First-principles data

[DFT (LDA)] IrSF in P3m1, sheet, 4 layers (remark: doubtful): EA = 4.07 eV
[MEAM (force field)] (010)-oriented TiPt2 surface in #71, 9.4 Å film: surface energy = 2.99 J/m^2
[HISS] (100)-oriented Cs2SnBr4I2 surface in #139, 15.9 Å film: calculated lowest direct band-gap energy E_dir = 2.478 eV; vs experiment: Cs2SnBr4I2 (alloy, Fm-3m): band gap = 1.63 eV (film, from diffuse reflectance spectra)
[DFT (r2SCAN)] PtCu6 in R-3m: lattice constant a = 4.085 Å, c-axis lattice parameter = 17.61 Å
[DFT (r2SCAN)] NbTaW7 in #42: mean bond length at the Ta site for 8-fold coordination = 2.789 Å
[OFR2] NbPt5Pd2 in #139, neutral missing platinum atom (next to 4 Nb and 8 Pt), 32-atom cell: mean density of states in a window of roughly ±0.4 eV centred on EF = 0.780 states/eV per atom
[HISS] (010)-oriented Hg3Zn2SeTe4 surface in #44, 6.6 Å film: calculated lowest direct band-gap energy E_dir = 1.819 eV
[WC] Ca3Mg2NbO6 in #5: mean density of states in a window of roughly ±0.4 eV centred on EF = 0.448 states/eV per atom
[DFT (PBEsol)] Mg3Y3Zn2Al, (10-10) film, about 13 Å thick (on the ordered crystal's own axes) (remark: doubtful: the cells may differ in a second way, such as a distortion that only some of them made, so their differences needn't come from the stated change): work function Φ = 3.18 eV
[rev-vdW-DF2] CuSbSeTe in #12: calculated bandgap energy = 0.28 eV
[DFT (r2SCAN)] Ti5Nb in #38: cell volume per atom = 17.4 Å³/atom
[DFT (PBEsol)] Mg5Rh4Ga2 in #2: Debye temperature from elastic constants = 344.2 K
[r²SCAN+SOC] Pt in I4/mmm, (110) surface, 7.1 Å film (remark: doubtful: it includes the strain energy of another functional's geometry): surface energy = 1.59 J/m^2; vs experiment: Pt (phase not stated): mean surface energy = 2.28 J/m² (at melting point)
[hybrid DFT (HSE06)] CaFe2Si2 in #139, aluminum at the silicon position, 1 in 10: mean density of states in a window of roughly ±0.4 eV centred on EF = 0.347 states/eV per atom, DOS spin polarization near EF = 6.13 %, total spin moment per cell = 25.03 μB, largest single-site spin moment (m_max) = 2.896 μB
[SCAN+rVV10] (11-20)-oriented Ti2NAs surface in #160, 9.4 Å film (remark: doubtful: it includes the strain energy of another functional's geometry): surface energy = 2.11 J/m^2
[hybrid DFT (HSE06)] Bi5Sb7, (010)-oriented slab, about 13 Å thick ({11-20} on the underlying hexagonal axes): EA = 4.17 eV